{"formula": "RbTlP2Se6", "sg": "Imm2", "xc": "HSE06", "calculated Eg^dir [eV]": 1.58}
{"formula": "Sr3In3N", "sg": "Cmcm", "xc": "r²SCAN+rVV10", "plasma frequency anisotropy (ωp,max − ωp,min) [eV]": 5.46}
{"formula": "ThCdSe3", "sg": "No. 63", "xc": "r²SCAN+rVV10", "remark": "without LO-TO splitting", "ω_max(Γ) [cm-1]": 233}
{"formula": "LuBr", "sg": "R-3m", "xc": "r²SCAN+rVV10, for the best-conducting or the mean polarisation", "photon energy at which the interband ε2 reaches 1 for the best-conducting or the mean polarization [eV]": 0.31, "lowest plasmon energy (best-conducting or mean polarization) [eV]": 12.51}
{"formula": "CdHg2Sr", "sg": "No. 225", "xc": "PBEsol", "calculated band gap [eV]": 0.00}
{"formula": "AlGaCa", "sg": "No. 62", "xc": "r²SCAN", "solar absorption efficiency of a flat surface [%]": 43, "−ε1/ε2 at 300 nm": 1.06, "reflectivity at 300 nm [%]": 66, "T_vis (daylight, 10 nm thick film) [%]": 14}
{"formula": "Ag2KSbS4", "sg": "No. 121", "xc": "r²SCAN, averaged at 300 K", "average effective mass of holes [m0]": 0.68}
{"formula": "TaHg6Te4F9", "sg": "No. 156", "xc": "r²SCAN", "V/N [Å3/atom]": 26.2}
{"formula": "Hf2Ba3O7", "sg": "No. 139", "xc": "r²SCAN, of the electrons alone, at long wavelengths", "index of refraction": 2.040, "Δn": 0.012}
{"formula": "LaGeSbO6", "sg": "No. 149", "xc": "HSE06", "E_f [eV atom⁻¹]": -2.23}
{"formula": "NaLiMg2As2", "sg": "P63mc", "xc": "r²SCAN+rVV10", "magnetization M [μ_B/atom]": 0.00}
{"formula": "V2Tl2K2O7", "sg": "No. 164", "xc": "HSE06", "calculated Eg^dir [eV]": 3.17}
{"formula": "CrHfSi", "sg": "No. 62", "xc": "r²SCAN", "E_f [eV atom⁻¹]": -0.60}
{"formula": "tetragonal indium monotelluride", "sg": "No. 140", "xc": "r²SCAN+rVV10", "hyperbolic window width ΔE [eV]": 0.00, "metric chroma (C*)": 6, "CIELAB L*": 74, "CIELAB a*": -2, "color coordinate b*": -6, "solar absorption efficiency of a flat surface [%]": 58}
{"formula": "CsS2O4", "sg": "No. 14", "xc": "r²SCAN", "magnetization M [μ_B/atom]": 0.00}
{"formula": "CaGeO4H2", "sg": "No. 43", "xc": "DD-r²SCANH with spin-orbit coupling", "energy by which the lowest direct gap exceeds the band gap with the DD-r2SCANH functional [eV]": 0.00}
{"formula": "Ti4ON3", "sg": "No. 221", "xc": "phonons alone in PBEsol, at 300 K", "300 K mean free path of conduction electrons [nm]": 2.7}
{"formula": "Be2HfGe2", "sg": "No. 164", "case": "element: Ge", "xc": "r²SCAN, harmonic", "lowest zone-center optical phonon frequency from r2SCAN (imaginary modes shown as negative) [cm-1]": 102, "r2SCAN wavenumber of the highest optical mode at Γ excluding the non-analytical term [cm-1]": 512, "softest cell-doubling zone-boundary phonon in r2SCAN (imaginary frequencies given as negative) [cm-1]": -24, "r²SCAN minimum phonon frequency (negative if imaginary, otherwise set to 0) [cm-1]": -24, "maximum phonon wavenumber at the r2SCAN level [cm-1]": 531}
{"formula": "ZrHfNaTe3", "sg": "No. 160", "xc": "r²SCAN", "volumetric mass density [g cm⁻³]": 7.15, "formation energy with respect to competing phases [meV atom⁻¹]": 51, "cohesive energy Ec [eV atom⁻¹]": 4.31, "N(EF) [per eV per atom]": 0.49}
{"formula": "Ir5Mg2SiB2", "sg": "No. 127", "xc": "PBEsol, Reuss's bound at 300 K", "Reuss-averaged bulk modulus at room temperature (PBEsol) [GPa]": 247.1}
{"formula": "A15 BiNb3", "xc": "PBEsol with the coupling to phonons", "linear specific heat coefficient [mJ/(mol K²)]": 4.52}
{"formula": "CrInBr3", "sg": "No. 15", "xc": "r²SCAN+rVV10", "highest hole effective mass in any crystal direction [m0]": 10.78, "vertical energy spacing from the valence band edge to the next band below [eV]": 0.04, "smallest vertical gap to the next band up among states near the conduction band edge [eV]": 0.00, "smallest separation ΔE_min to the next band for near-edge hole states [eV]": 0.00}
{"formula": "PtBaSb", "sg": "No. 187", "xc": "r²SCAN+rVV10, for the best-conducting or the mean polarisation", "photon energy at which the interband ε2 reaches 1 for the best-conducting or the mean polarization [eV]": 0.40}
{"formula": "MnNiO2", "sg": "No. 59", "xc": "r²SCAN+U", "magnetization M [μ_B/atom]": 0.00}
{"formula": "YPt2B2C", "sg": "I4/mmm", "xc": "r²SCAN", "E_f [eV atom⁻¹]": -0.70}
{"formula": "NaSbBr2F2", "sg": "No. 2", "xc": "DD-r²SCANH with spin-orbit coupling", "calculated band gap [eV]": 5.30}
{"formula": "KNaSiF6", "sg": "P312", "xc": "r²SCAN, of the electrons alone, at long wavelengths", "index of refraction": 1.313, "Δn": 0.006}
{"formula": "PbTlDySr", "sg": "No. 99", "xc": "r²SCAN", "remark": "4f moments left out", "magnetization M [μ_B/atom]": 0.00}
{"formula": "Au2PdTa", "sg": "No. 59", "xc": "r²SCAN", "magnetization M [μ_B/atom]": 0.00}
{"formula": "AlY2Si2", "sg": "No. 71", "case": "wavelength: 300, thickness: 10", "xc": "PBE", "smallest principal value of ħω_p [eV]": 2.98, "reflectivity at 300 nm [%]": 54, "−ε1/ε2 at 300 nm": 0.28, "CIELAB L*": 77, "CIELAB a*": 1, "color coordinate b*": 2}
{"formula": "Heusler SnNi2Lu", "xc": "PBEsol, at 300 K with vibrations", "mean atomic volume at room temperature from the PBEsol functional with lattice vibrations [Å3/atom]": 15.90, "lab value": "volume 15.97 Å³/atom (diffraction)"}
{"formula": "CoTiB3", "sg": "No. 63", "xc": "a learned potential, quasi-harmonic to first order, on a structure that the potential relaxed and DFT didn't", "MLIP-predicted c-axis CTE at room temperature [ppm/°C]": 4.9}